Q: What does r2SCAN+rVV10 give for RbK2Ag3As2 (R-3m)?
A: The bulk modulus is 29 GPa.

Q: What does r2SCAN+rVV10 give for orthorhombic Hg₂ZnS₃ (Imm2, No. 44)?
A: The bulk modulus is 68 GPa.

Task: estimate the DFT (r2SCAN) result for Sr3YIr8 (R3m).
Answer: bulk modulus 171 GPa

Q: What does DFT (LDA) give for tetragonal U₂Co₂In (P4/mbm, No. 127)?
A: The bulk modulus is 169 GPa.

Task: estimate the r2SCAN+rVV10 result for tetragonal Sc₃Pt₂ (I4/mmm, No. 139).
Answer: bulk modulus 113 GPa

Task: estimate the r2SCAN+rVV10 result for rhombohedral CaGeSe₂ (R-3m, No. 166).
Answer: bulk modulus 58 GPa

Task: estimate the DFT (r2SCAN) result for Ti₂SnC MAX phase.
Answer: bulk modulus 146 GPa
Experiment gives Ti2SnC (P63/mmc) a bulk modulus of 152 GPa (211 MAX phase, hexagonal, powder, 300 K, high-pressure synchrotron XRD in DAC).

Task: estimate the DFT (r2SCAN) result for CaFeSi2O6 (C2/c).
Answer: bulk modulus 118 GPa
When CaFeSi2O6 (C2/c) is measured, the bulk modulus is 120 GPa (hedenbergite, single crystal, 298 K, adiabatic).

Q: What does DFT (r2SCAN) give for Co7Ni2 (Cmcm)?
A: The bulk modulus is 222 GPa.

Task: estimate the DFT (PBEsol) result for InNb3N4 (Pm-3m).
Answer: bulk modulus 276 GPa

Task: estimate the DFT (r2SCAN) result for orthorhombic ordered MgTe₀.₇₅Se₀.₂₅ (Pmn2₁, No. 31).
Answer: bulk modulus 40 GPa

Task: estimate the DFT (r2SCAN) result for La3HfPd12 (P4/mmm).
Answer: bulk modulus 131 GPa